Calculated properties

When francium copper silver oxide (Fr₂CuAgO₄) in Amm2 (+3% [100] uniaxial strain) is calculated with PBEsol, the wavenumber of the lowest-lying optical phonon at the Brillouin zone centre (negative if imaginary) is 41.61 1/cm.
When intermetallic CoAgSn₄ in P4/mmm is calculated with MACE-MPA-0 (machine-learned potential), the wavenumber of the lowest-lying optical phonon at the Brillouin zone centre (negative if imaginary) is 45.22 1/cm.
When Te2SeSO8 in Cm is calculated with DD-r²SCANH, the calculated E_gap is 5.1 eV.
When Mn3Si in Pm-3m is calculated with r²SCAN+rVV10, the volume is 12 Å³ per atom. Experiment gives Mn3Si (Fm-3m) a volume of 11.67 Å³/atom (diffraction).
When Si₃H₁₂GaN in R3m is calculated with r²SCAN+D3(BJ), the ΔEf is -0.1 eV/atom.
When titanium molybdenum zirconium nitride (Ti₂MoZr₆N₃) in C2/m (-1% [010] uniaxial strain) is calculated with PBEsol, the volume is 16 Å³ per atom.
When tantalum vanadium carbide (TaV₂C₃) in P6̄m2 is calculated with PBEsol+SOC, the total magnetic moment per atom is 0.2 μB per atom.
When Be₂ScWS₃O₃ in P1 is calculated with PET-OMAD-S (machine-learned potential), the Hill-averaged shear modulus GH is 54.41 GPa, the modulus of elasticity (Hill average) is 141.4 GPa, the Poisson's ratio νH in the Hill approximation is 0.300, the vL (polycrystal) is 6.169 km s⁻¹, the transverse elastic wave velocity in the polycrystal is 3.299 km s⁻¹ and the Debye temperature from elastic constants is 466.7 K.
When intermetallic YNiGa₂ in R3̄m is calculated with PBEsol, the intrinsic resistivity at 300 K is 24 μΩ cm.
We ran MS-PBEl on TiTa2Ru3 in P4/mmm and found that its ΔEf is -0.5 eV/atom.
We ran MACE-MPA-0 (machine-learned potential) on Cs₃ClI₂ in P3̄m1 and found that its wavenumber of the lowest-lying optical phonon at the Brillouin zone centre (negative if imaginary) is 28.26 1/cm.
We ran vdW-DF-cx on strontium yttrium copper selenide (SrYCuSe₃) in Cmcm and found that its effective mass of electrons is 0.64 m0.